Simulation summary

[DFT-r2SCAN] elpasolite Cs2NaYCl6: volume = 31.0 Å³ per atom; vs experimental value: volume 30.97 Å³/atom (diffraction)
[a learned potential, on slabs that it relaxed and DFT didn't] Ba2ZnF6 [I4/mmm, no. 139]: mean surface energy of the equilibrium shape, from slabs that a learned potential relaxed and DFT didn't = 0.50 J/m², share of the equilibrium shape on its main form of face, from slabs that a learned potential relaxed and DFT didn't = 92 %, flatness of the equilibrium shape, from slabs that a learned potential relaxed and DFT didn't = 1.05, elongation of the equilibrium shape, from slabs that a learned potential relaxed and DFT didn't = 1, sphericity of the equilibrium shape, from slabs that a learned potential relaxed and DFT didn't = 0.88
[r²SCAN+rVV10] TiSi2N4 [P-3m1], (0001) surface: surface energy = 0.22 J/m²
[r²SCAN+rVV10] ZnTeO4 [P21/c, no. 14]: magnetic moment = 0.00 μB per atom
[HSE (33% exact exchange)] CuGaSe2 containing 10^15 Zn atoms/cm³, grown at 950 °C, anion richness 1 (0 = anion-poor, 1 = anion-rich) and copper share 1: acceptor level = 0.0408 eV
[DFT-r2SCAN] PbTaS2 [P63/mmc, no. 194]: density = 8.58 g/cm³, energy above competing phases = -19 meV/atom, cohesive energy = 5.18 eV/atom, states at Fermi level = 0.30 per eV per atom
[r²SCAN+rVV10] rocksalt VN [Fm-3m, no. 225]: magnetic moment = 0.00 μB per atom
[DFT-r2SCAN] Au [Fm-3m], (111) surface: surface energy = 0.87 J/m²; vs experimental value: Au (Fm-3m): mean surface energy 1.35 J/m²